Calculated properties

Cu2SnCl6 [R3], sheet, 2 layers; HSE06+D3; theoretical smallest direct gap 2.400 eV
orthorhombic ordered Hg0.5Zn0.5Se0.5Te0.5(100) slab [Pmn21], d_slab = 6.4 Å; HSE06; theoretical smallest direct gap 2.009 eV
Ge6SnTe8 [R-3]; HSE06; theoretical smallest direct gap 0.484 eV
orthorhombic GeOSe2Sr(100) slab [P212121], d_slab = 4.6 Å; HSE06; theoretical smallest direct gap 3.387 eV [experiment: bulk GeOSe2Sr (P212121): band gap 3.16 eV (UV-vis diffuse reflectance)]
orthorhombic calcium zirconium oxide Ca2ZrO4(100) slab [Pbam], d_slab = 8.5 Å; HSE06; theoretical smallest direct gap 3.592 eV
rhombohedral potassium zinc phosphide KZn4P3(11-20) slab [R-3m], d_slab = 8.0 Å; HSE06; theoretical smallest direct gap 1.842 eV
hexagonal cesium silver gold telluride Cs2AgAuTe2(11-20) slab [P-6m2], d_slab = 9.5 Å; LDA; theoretical smallest direct gap 1.599 eV
hexagonal tin zinc telluride SnZnTe2 [P63mc]; GW (G0W0@r2SCAN); theoretical smallest direct gap 0.956 eV